KTiAsCl2 [P-6m2]
functional: r2SCANh
theoretical energy gap: 0.43 eV

boron monophosphide [Fmm2]
functional: mBJ
theoretical energy gap: 0.36 eV
observed: BP (adamantine, F-43m): band gap = 2.0 eV (300 K)

ordered In0.5Ga0.5P0.5Sb0.5 [Pmm2], (001) plane strained biaxially by +2%, remaining dimensions unchanged
functional: B3PW91
remark: doubtful: the run may have ended in a false, metastable or unconverged electronic or spin state
theoretical energy gap: 0.40 eV

HgIn2As2Br2 [C2], [001]–[010] shear strain: +1.12%
functional: HSE06@PBE
theoretical energy gap: 1.79 eV

yttrium orthotantalate [Pmma]
functional: HSE
theoretical energy gap: 2.30 eV
observed: YTaO4 (phase not stated): optical gap = 5.1 eV (absorbance spectrum)

MgZnO2 [R3m], -2.25% biaxial strain in the (10-10) plane
functional: GGA-PBE
theoretical energy gap: 1.71 eV
observed: Mg0.5Zn0.5O (alloy): band gap = 4.5 eV (film)

Mg5Zn3O8 [R3m]
functional: r2SCANh+D4
theoretical energy gap: 4.03 eV

Ni3Pb2S2 [R-3m], +1.5% biaxial strain in the (0001) plane
functional: LDA
theoretical energy gap: 0.00 eV

ThOs2B2 [Fddd], +1.5% isotropic strain within the (010) plane
functional: GGA-PBEsol
theoretical energy gap: 0.00 eV

Sr2TiSnO6 [Fm-3m], at 3 GPa
functional: vdW-DF-C09
theoretical energy gap: 3.26 eV

GeSiN2O [P21], -2.4% biaxial strain in the (001) plane
functional: HSE06@PBE
theoretical energy gap: 5.53 eV

CsBiO3 [Pm-3m], -0.8% uniaxial strain along [001]
functional: LDA
theoretical energy gap: 0.00 eV

ordered GeTe0.25Se0.75 [R3m], +1.2% uniaxial deformation along [0001]
functional: GGA-PBEsol
remark: doubtful: the gap is so narrow that the bands may be crossed or inverted
theoretical energy gap: 0.12 eV

CaZnO2 [R3m]
functional: HSE06@PBE
theoretical energy gap: 3.18 eV

hP12-WB2 [P63/mmc]
functional: r²SCAN
theoretical energy gap: 0.00 eV
observed: band gap = 0 eV (metallic, no gap)

Ti3S4Te2 [P-3m1]
functional: PBE+D3(BJ)
theoretical energy gap: 0.00 eV

21R-carborundum [R3m]
functional: r²SCAN
theoretical energy gap: 2.22 eV
observed: band gap = 2.86 eV (21R, exciton energy gap, at 4.2 or 6 K)

CuSnO2 [P4mm], on the lattice of CdSnO2
functional: LDA
theoretical energy gap: 0.00 eV

Zr3HfO8 [Amm2], -3% uniaxial strain along [100]
functional: PW91
theoretical energy gap: 3.99 eV

hexagonal Li3Sb [P63/mmc]
functional: GGA-PBEsol
theoretical energy gap: 0.39 eV
observed: band gap = 1.0 eV (α, Na3As type, thermal gap, approximate)

In2GaP3 [Imm2], -0.8% uniaxial strain along [010]
functional: HSE06@PBE
theoretical energy gap: 1.66 eV

LaYTa2O8 [C2]
functional: PBE0@PBE
theoretical energy gap: 6.67 eV

ordered Cd0.5Zn0.5Ga2O4 [C2/m], +0.5% isotropic strain within the (001) plane
functional: PBE+D3(BJ)
theoretical energy gap: 0.69 eV

Co2InGe [Fm-3m]
functional: GGA-PBEsol
theoretical energy gap: 0.00 eV

ordered Mg0.25Cd0.25Zn0.5S [P3m1], -1.5% uniaxial deformation along [11-20]
functional: PBE+D3(BJ)
theoretical energy gap: 1.77 eV

ZrNi4Zn [F-43m]
functional: GGA-PBEsol
theoretical energy gap: 0.00 eV

ordered Hf0.5Zr0.5Si0.5Ge0.5 [Pm], -2% isotropic strain within the (001) plane
functional: WC
theoretical energy gap: 0.00 eV

ZnSiN2 [R3m]
functional: HSE06@PBE
theoretical energy gap: 2.06 eV

InAl2N3 [Cc], (001) plane strained biaxially by -2.25%, remaining dimensions unchanged
functional: GGA-PBEsol
theoretical energy gap: 2.33 eV

Si5C4Ge [Cm], +0.5% uniaxial strain along [100]
functional: GGA-PBEsol
theoretical energy gap: 0.00 eV

Si2CGe [Cm], (010) plane strained biaxially by -3.6%, remaining dimensions unchanged
functional: AM05
theoretical energy gap: 0.00 eV

Ga2AlAs2Sb [Imm2], -2.25% uniaxial deformation along [100], cell otherwise fixed
functional: mBJ
theoretical energy gap: 1.11 eV